DFT results

Within HSE06@PBE, hexagonal ordered Na$_{0.5}$Li$_{0.5}$S [#194] is found to have a theoretical band gap of 2.39 eV. Within DFT (PBEsol), trigonal ordered AlP$_{0.5}$As$_{0.5}$ [#156] (-0.8% uniaxial deformation along [0001]) is found to have a cell length a of 3.940 angstrom, a c lattice constant of 6.410 angstrom, a density ρ of 3.080 g/cc, a mean distance to the closest neighbouring atom of 2.389 angstrom, a shortest As–X distance (X in the first shell) of 2.430 angstrom and a largest As–ligand distance in the first coordination shell of 2.453 angstrom. Within DFT (PBEsol), trigonal ordered Cd$_{0.5}$Mg$_{0.5}$Te [#156] ((0001) plane strained biaxially by +1.6%, remaining dimensions unchanged) is found to have a theoretical band gap of 1.19 eV. Within DFT (LDA), trigonal TaMoS$_{2}$Se$_{2}$ [#156] is found to have a N(E) within ~0.2 eV of E$_{F}$ of 0.442 states/eV per atom. Within DFT (LDA), trigonal SnZn$_{3}$O$_{4}$ [#156] (remark: doubtful: it includes the strain energy of another functional's geometry) is found to have an enthalpy of formation of -1.51 eV per atom. MgCdZn2O4 [P3m1] was studied in DFT (PBE), where its enthalpy of formation equals -1.58 eV per atom. ZnSiN2 [P-6m2] was studied in DFT (PBE) (remark: without LO-TO splitting), where its ω$_{max}$(Γ) equals 569 cm⁻¹. Within MACE-MPA-0 (machine-learned potential), tetragonal NaScNb$_{2}$O$_{6}$ [#123] is found to have an enthalpy of formation of -2.50 eV per atom. Within HSE06@PBE, GeSiC2 [P-6m2] (+0.5% uniaxial strain along [0001]) is found to have a theoretical minimum direct energy gap of 2.329 eV. cubic CoSi [#216] was studied in DFT (PBE), where its N(E) within ~0.2 eV of E$_{F}$ equals 0.514 states/eV per atom, its mean Fermi speed equals 5.619 10⁵ m/s and its total-energy difference E − E_P213 equals 980.4 meV/atom. Within DFT (PBE), orthorhombic NbMo [#65] is found to have an average volume per atom of 16.9 Å³/atom. tetragonal Pb$_{2}$TiZrO$_{6}$ [#123] was studied in DFT (PBEsol), where its density ρ equals 8.176 g/cc, its mean distance to the closest neighbouring atom equals 2.140 angstrom, its cell length a equals 4.055 angstrom, its c lattice constant equals 8.024 angstrom and its mean distance between the zirconium site and the 6 closest atoms equals 2.054 angstrom. Within PBE+rVV10L, a two-dimensional structure of MoZrTiS$_{6}$ is found to have a vacuum work function of 5.70 eV. Within DFT (PBEsol), orthorhombic Sr$_{2}$Hf$_{2}$SiCl$_{5}$ [#71] ((010) plane strained biaxially by +1%, remaining dimensions unchanged) is found to have a mean distance to the closest neighbouring atom of 2.676 angstrom, a shortest Si–X distance (X in the first shell) of 2.544 angstrom and a largest Si–ligand distance in the first coordination shell of 2.544 angstrom. As measured, unstrained FeNi (P4/mmm) has a volume of 11.49 Å³/atom (diffraction). L10 FeNi [P4/mmm] (+1% biaxial strain in the (001) plane) was studied in EAM (force field), where its average volume per atom equals 10.4 Å³/atom. Within PBE0@PBE, trigonal ordered MoSe$_{0.5}$Te$_{1.5}$ [#156] is found to have a theoretical band gap of 1.63 eV.